| Compound | Space group | Case | Method | Remark | Result | measured |
|---|---|---|---|---|---|---|
| InGaAlP3 | #8 | ordered Cm structure with 57% unlike-atom pairs | GFN1-xTB (tight binding) | - | cell volume per atom 23 Å^3/atom | - |
| w-indium(III) nitride | - | - | PBE+D3(BJ) | - | cell volume per atom 16 Å^3/atom | volume = 15.39 Å³/atom (diffraction) |
| ordered Cd0.5Hg0.5Te | #156 | - | Stillinger-Weber (force field) | - | cell volume per atom 34 Å^3/atom | - |
| PdSi (palladium monosilicide) | #129 | - | PET-OMat-S (machine-learned potential) | - | lowest zone-center optical phonon frequency (negative if imaginary) 124.1 cm^-1 | - |
| NbMnPb2Si2 | #12 | - | PBEsol | - | electronic DOS in a window of about ±0.2 eV centered on the Fermi energy 0.614 states/eV per atom; spin polarization ratio near the Fermi energy -22.83 %; max. atomic spin moment ms 3.412 μ_B | - |
| h-boron nitride | #194 | under uniaxial strain of +2.4% in the [11-20] direction, other dimensions fixed | SCAN | - | computed smallest direct gap 3.920 eV | BN (hexagonal layered, P63/mmc): smallest direct gap = 6.36 eV (film, 300 K, photocurrent excitation spectroscopy) |
| NbW3Se8 | #25 | uniaxial strain ∥ [100]: +2.4% | PBE+D3(BJ) | - | cell volume per atom 20 Å^3/atom | - |
| VSnS4 | P-3m1 | +1% uniaxial strain along [1-100] | PBE+D3(BJ) | - | average transverse strain -0.300 % | - |
| InGaAsSb | #160 | under uniaxial strain of +1.5% in the [11-20] direction, other dimensions fixed | LDA | - | ΔE vs. the undeformed cell 1.831 meV/atom; uniaxial stress (+ tensile, − compressive) 1.452 GPa | - |
| In4Ga2P3As3 | #8 | under uniaxial strain of +2% in the [001] direction, other dimensions fixed | r2SCAN | - | computed band gap 0.5 eV | - |
| MnSn2 | I4/mcm | -2.25% biaxial strain in the (100) plane, other dimensions held | PBEsol | doubtful | ΔE vs. the undeformed cell 16.15 meV/atom | - |
| LuYAl2O6 | #225 | - | PBEsol | - | cell volume per atom 10 Å^3/atom | - |